Simulation summary

Calculations on SAt (P-1) with LDA (remark: doubtful: it relaxed to a cell whose proportions differ from the given one's by over 8%; without LO-TO splitting) yield a highest zone-center phonon frequency of 437 cm-1. Calculations on Ga2TeSe (P-6m2) with rVV10 yield a shear modulus (Hill average) of 16.77 GPa, a Young's modulus (Hill average) of 42.23 GPa, an elastic constant C11 of 74.30 GPa, an elastic constant C12 of 22.06 GPa, an elastic constant C13 of 13.09 GPa and an elastic constant C33 of 36.48 GPa. With r²SCAN, we obtain for Ge<sub>4</sub>Si<sub>3</sub>Sn (P3m1, No. 156) (P = 1 GPa) a lowest optical phonon at the zone centre (negative if imaginary) of 48.43 cm⁻¹. Calculations on 2H-Se<sub>2</sub>W (sheared by +3.6% between the [11-20] and [1-100] axes) with HISS yield a theoretical smallest direct gap of 2.118 eV. Measurements on unstrained Se2W (P63/mmc) find a smallest direct gap of 1.69 eV (0 K, reflectance of the A exciton). Calculations on FeSi<sub>2</sub> (I4/mcm, No. 140) with HSE06 (remark: not the ground state) yield a lowest optical phonon at the zone centre (negative if imaginary) of 226.0 cm⁻¹. Calculations on TaW<sub>3</sub> (Immm, No. 71) (-1% (001) biaxial strain) with r2SCAN+SOC yield a volume of 16.2 Å³/atom. Calculations on AgLa<sub>2</sub>Mg (Amm2, No. 38) with PBEsol yield a lowest optical phonon at the zone centre (negative if imaginary) of 64.94 cm⁻¹. With r²SCAN, we obtain for Al<sub>9</sub>TiY<sub>2</sub> (P-3m1, No. 164) a theoretical band gap of 0.00 eV. Calculations on BrCl<sub>3</sub>Cs<sub>2</sub>Sn (I4mm, No. 107) with r²SCAN (remark: doubtful: two programs disagree under PBEsol) yield a mean electronic relative permittivity of 3.569 and a long-wavelength refractive index (mean over directions) of 1.889. Calculations on Al<sub>2</sub>As<sub>3</sub>In<sub>2</sub>P (P-4m2, No. 115) with BEEF-vdW yield a formation energy of -0.34 eV/atom. Calculations on Al<sub>2</sub>GaNP<sub>2</sub> (Imm2, No. 44) with PET-OMAD-S+D3(BJ) (machine-learned potential) yield a formation energy of -0.50 eV/atom. With r²SCAN, we obtain for Hf<sub>2</sub>IrNi (Fm-3m, No. 225) (remark: doubtful) a mean Fermi velocity of 4.597 10⁵ m/s. Calculations on BaHfAs2O8 (C2/m) with QSGW yield a theoretical band gap of 8.02 eV. With PBEsol, we obtain for CuNbRu (P6<sub>3</sub>/mmc, No. 194) (same cell size and shape as NbRuIr) a density of states within about 0.2 eV of the Fermi level of 0.854 states/eV per atom, a Drude plasma energy (mean over directions) of 3.263 eV, a Drude plasma energy (in the basal plane) of 3.153 eV, a Drude plasma energy (along c) of 3.470 eV, a resistivity times mean free path, ρλ (mean over directions) of 14.79 10⁻¹⁶ Ω m² and a resistivity times mean free path, ρλ (in the basal plane) of 16.40 10⁻¹⁶ Ω m². Calculations on Na<sub>2</sub>ScSe<sub>4</sub>Y (P2/m, No. 10) with optPBE-vdW yield a volume of 24.7 Å³/atom. Calculations on AlO<sub>4</sub>W (Cmmm, No. 65) (uniaxial strain ∥ [001]: -4.5%, transverse dimensions constant) with LDA yield a density of states within about 0.2 eV of the Fermi level of 0.190 states/eV per atom.